{"formula": "zinc silicon diarsenide", "sg": "No. 160", "xc": "r2SCAN meta-GGA", "lattice parameter a [angstrom]": 3.957, "cell parameter along the c axis [angstrom]": 19.28, "volumetric mass density [g/cc]": 4.638, "average nearest-neighbor distance [angstrom]": 2.355, "distance from zinc to the closest atom in its first coordination shell [angstrom]": 2.369, "maximum distance from Zn to its first-shell neighbors [angstrom]": 2.533, "experiment": "ZnSiAs2 (chalcopyrite, I-42d): density = 4.7 g/cm³"}
{"formula": "BaCaMg", "sg": "No. 74", "xc": "r2SCAN meta-GGA", "lattice parameter a [angstrom]": 7.136, "b [angstrom]": 7.493, "cell parameter along the c axis [angstrom]": 9.642, "volumetric mass density [g/cc]": 2.599, "average nearest-neighbor distance [angstrom]": 3.670}
{"formula": "CoNi2Ga3", "sg": "No. 123", "case": "under an applied pressure of 8 GPa", "xc": "r2SCAN meta-GGA", "lattice parameter a [angstrom]": 2.780, "cell parameter along the c axis [angstrom]": 8.799, "volumetric mass density [g/cc]": 9.417, "average nearest-neighbor distance [angstrom]": 2.448, "distance from cobalt to the closest atom in its first coordination shell [angstrom]": 2.442, "maximum distance from Co to its first-shell neighbors [angstrom]": 2.442}
{"formula": "In4PSb3", "sg": "No. 160", "xc": "r2SCAN meta-GGA", "lattice parameter a [angstrom]": 4.523, "cell parameter along the c axis [angstrom]": 44.38, "volumetric mass density [g/cc]": 5.420, "average nearest-neighbor distance [angstrom]": 2.729, "distance from antimony to the closest atom in its first coordination shell [angstrom]": 2.799, "maximum distance from Sb to its first-shell neighbors [angstrom]": 2.843}
{"formula": "Al2Te5", "sg": "No. 36", "case": "-1% biaxial strain parallel to (001)", "xc": "HSE06+D3", "lattice parameter a [angstrom]": 4.102, "b [angstrom]": 15.88, "cell parameter along the c axis [angstrom]": 14.02, "volumetric mass density [g/cc]": 5.033, "average nearest-neighbor distance [angstrom]": 2.652, "distance from tellurium to the closest atom in its first coordination shell [angstrom]": 2.561}
{"formula": "GeSi3O8", "sg": "Cmmm", "xc": "r2SCAN meta-GGA", "lattice parameter a [angstrom]": 5.972, "b [angstrom]": 6.018, "cell parameter along the c axis [angstrom]": 5.455, "volumetric mass density [g/cc]": 4.826, "average nearest-neighbor distance [angstrom]": 1.777}
{"formula": "BaCF", "sg": "No. 12", "case": "+1.2% biaxial strain parallel to (001)", "xc": "r2SCAN meta-GGA", "lattice parameter a [angstrom]": 7.807, "b [angstrom]": 4.435, "cell parameter along the c axis [angstrom]": 7.574, "volumetric mass density [g/cc]": 4.279, "average nearest-neighbor distance [angstrom]": 2.175, "distance from barium to the closest atom in its first coordination shell [angstrom]": 2.636}
{"formula": "SnGeSi4", "sg": "P3m1", "case": "at 4 GPa", "xc": "r2SCAN meta-GGA", "lattice parameter a [angstrom]": 3.940, "cell parameter along the c axis [angstrom]": 9.704, "volumetric mass density [g/cc]": 3.865, "average nearest-neighbor distance [angstrom]": 2.376, "distance from silicon to the closest atom in its first coordination shell [angstrom]": 2.310, "maximum distance from Si to its first-shell neighbors [angstrom]": 2.549}
{"formula": "LaLu2Ga2", "sg": "No. 69", "xc": "GGA-PBEsol", "lattice parameter a [angstrom]": 6.361, "b [angstrom]": 6.363, "cell parameter along the c axis [angstrom]": 12.41, "volumetric mass density [g/cc]": 8.307, "average nearest-neighbor distance [angstrom]": 2.834, "avg. distance from Lu to its 8 NNs [angstrom]": 3.055}
{"formula": "zinc-blende aluminium phosphide", "sg": "No. 216", "case": "-0.8% biaxial strain parallel to (111)", "xc": "r2SCAN meta-GGA", "lattice parameter a [angstrom]": 5.451, "volumetric mass density [g/cc]": 2.377, "average nearest-neighbor distance [angstrom]": 2.358, "distance from phosphorus to the closest atom in its first coordination shell [angstrom]": 2.358, "maximum distance from P to its first-shell neighbors [angstrom]": 2.368, "perpendicular strain ε_⊥ along the (111) normal [%]": 0.411, "experiment": "unstrained AlP (cubic, F-43m): density = 2.4 g/cm³ (300 K); unstrained AlP (zincblende, F-43m): a = 5.464 Å"}
{"formula": "KRhSe2", "sg": "No. 160", "xc": "HSE06 hybrid DFT", "lattice parameter a [angstrom]": 3.820, "cell parameter along the c axis [angstrom]": 21.72, "volumetric mass density [g/cc]": 5.444, "average nearest-neighbor distance [angstrom]": 2.697, "distance from selenium to the closest atom in its first coordination shell [angstrom]": 2.516, "maximum distance from Se to its first-shell neighbors [angstrom]": 2.519}
{"formula": "SbI3Br2Cl6", "sg": "P-1", "case": "at 4.5 GPa", "xc": "r2SCAN+D3(BJ)", "lattice parameter a [angstrom]": 6.678, "b [angstrom]": 6.599, "cell parameter along the c axis [angstrom]": 7.375, "volumetric mass density [g/cc]": 4.583, "average nearest-neighbor distance [angstrom]": 2.455, "distance from bromine to the closest atom in its first coordination shell [angstrom]": 2.484}
{"formula": "barium triselenide", "sg": "No. 113", "case": "under an applied pressure of 1 GPa", "xc": "r2SCAN meta-GGA", "lattice parameter a [angstrom]": 7.296, "cell parameter along the c axis [angstrom]": 4.232, "volumetric mass density [g/cc]": 5.517, "average nearest-neighbor distance [angstrom]": 2.621, "distance from barium to the closest atom in its first coordination shell [angstrom]": 3.349, "maximum distance from Ba to its first-shell neighbors [angstrom]": 4.232, "experiment": "BaSe3 (BaS3 type, P-421m) at ambient pressure: density = 5.52 g/cm³ (X-ray powder diffraction); BaSe3 (P-421m) at ambient pressure: a = 7.287, c = 4.252 Å (single crystal, single-crystal X-ray diffraction)"}
{"formula": "hexagonal perovskite barium nickel trioxide", "xc": "HSE06 hybrid DFT", "lattice parameter a [angstrom]": 5.645, "cell parameter along the c axis [angstrom]": 4.775, "volumetric mass density [g/cc]": 6.150, "average nearest-neighbor distance [angstrom]": 2.050, "distance from nickel to the closest atom in its first coordination shell [angstrom]": 1.855, "maximum distance from Ni to its first-shell neighbors [angstrom]": 1.855, "experiment": "a = 5.631, c = 4.808 Å (hexagonal)"}
{"formula": "InGa4AlSb6", "sg": "No. 156", "case": "under uniaxial strain of -4.5% in the [11-20] direction", "xc": "r2SCAN meta-GGA", "lattice parameter a [angstrom]": 4.392, "cell parameter along the c axis [angstrom]": 21.71, "volumetric mass density [g/cc]": 5.442, "average nearest-neighbor distance [angstrom]": 2.650, "distance from antimony to the closest atom in its first coordination shell [angstrom]": 2.639, "maximum distance from Sb to its first-shell neighbors [angstrom]": 2.817}
{"formula": "LaLuAg2Cu2Zn6", "sg": "Imm2", "case": "+1.6% biaxial strain in the (010) plane", "xc": "r2SCAN meta-GGA", "lattice parameter a [angstrom]": 5.308, "b [angstrom]": 8.495, "cell parameter along the c axis [angstrom]": 9.335, "volumetric mass density [g/cc]": 8.276, "average nearest-neighbor distance [angstrom]": 2.653, "distance from lutetium to the closest atom in its first coordination shell [angstrom]": 2.979}